| crystal | space group | case | theory | remark | result | measured |
|---|---|---|---|---|---|---|
| Nb3Au | Pm-3n | - | HSEsol | - | density of states within about 0.2 eV of the Fermi energy 1.223 states/eV per atom; Poisson's ratio (Hill) 0.380; speed of sound (longitudinal, polycrystalline) 4.930 km s⁻¹; transverse wave speed cT in a polycrystalline solid 2.172 km s⁻¹; elastic Debye temperature θD 282.7 K | Debye temperature = 280 K (A15, calorimetric) |
| n-butane (C4H10) | - | - | r2SCAN+D3(BJ) | doubtful | average electron effective mass 1.90 m0 | - |
| RuO2 (ruthenium dioxide) | P42/mnm | - | rev-vdW-DF2 | - | volume 10.6 Å³/atom | volume = 10.45 Å³/atom (diffraction) |
| MgHgSe2 | C2/c | - | HSE06 | - | calculated energy band gap 2.09 eV | - |
| H4Pb2CuO4I2 | P4mm | - | TASK | - | net spin moment 0.08 μ_B/atom | - |
| KFeO3 | Pm-3m | in the KOsO3 lattice | PET-OMat-S (machine-learned potential) | - | speed of sound (longitudinal, polycrystalline) 6.618 km s⁻¹; transverse wave speed cT in a polycrystalline solid 3.925 km s⁻¹; elastic Debye temperature θD 563.3 K | - |
| K2SiAsP | Ima2 | -1.6% uniaxial strain parallel to [001] | HSE06 | - | maximum distance from As to its first-shell neighbors 2.371 Å; mean lateral strain ε_lat 0.338 % | - |
| Fe5In | P4/mmm | - | PET-OMat-S (machine-learned potential) | - | formation energy per atom 0.12 eV atom⁻¹ | - |
| Sc2AuSi3 | P-6m2 | - | r2SCAN | doubtful: it relaxed to a cell whose proportions differ from the given one's by over 8% | density of states within about 0.2 eV of the Fermi energy 0.415 states/eV per atom | - |
| Nb3Mo13 | Amm2 | external pressure of 5 GPa | r2SCAN | - | lattice parameter a 8.912 Å; unit-cell parameter b 6.319 Å; c lattice constant 8.934 Å; volumetric mass density 10.07 g/cm3; average nearest-neighbour interatomic distance 2.718 Å; minimum first-shell distance around Mo 2.708 Å | - |
| C14H4S12 | P-1 | -1% biaxial strain parallel to (001) | HSE06+D3(BJ) | - | calculated smallest valence-to-conduction band gap at the same k-point 2.040 eV | - |
| Sn4ZrSTe9 | Cm | - | rVV10 | - | density of states within about 0.4 eV of the Fermi energy 0.582 states/eV per atom | - |
| Sr4RhAg3 | R-3m | - | PBEsol | - | single-crystal elastic constant C33 66.74 GPa; single-crystal elastic constant C44 16.82 GPa; Poisson's ratio (Hill) 0.305; speed of sound (longitudinal, polycrystalline) 3.170 km s⁻¹; transverse wave speed cT in a polycrystalline solid 1.680 km s⁻¹; elastic Debye temperature θD 187.2 K | - |
| PtAgSn6 | R-3 | - | vdW-DF3-opt2 | - | density of states within about 0.2 eV of the Fermi energy 0.476 states/eV per atom | - |
| SrZrSe3 (strontium zirconium selenide) | Pnma | ε = +1% along [001], all other strain components zero | PBEsol | doubtful: the gap is so narrow that the bands may be inverted | hole effective mass (harmonic mean over directions) 0.558 m0 | - |
| Nb6AgPd3 | Amm2 | - | r2SCAN | - | density of states within about 0.2 eV of the Fermi energy 0.716 states/eV per atom; modulus of rigidity (Hill average) 60.27 GPa; Hill Young's modulus EH 162.6 GPa; Poisson's ratio (Hill) 0.349; speed of sound (longitudinal, polycrystalline) 5.194 km s⁻¹; transverse wave speed cT in a polycrystalline solid 2.503 km s⁻¹ | - |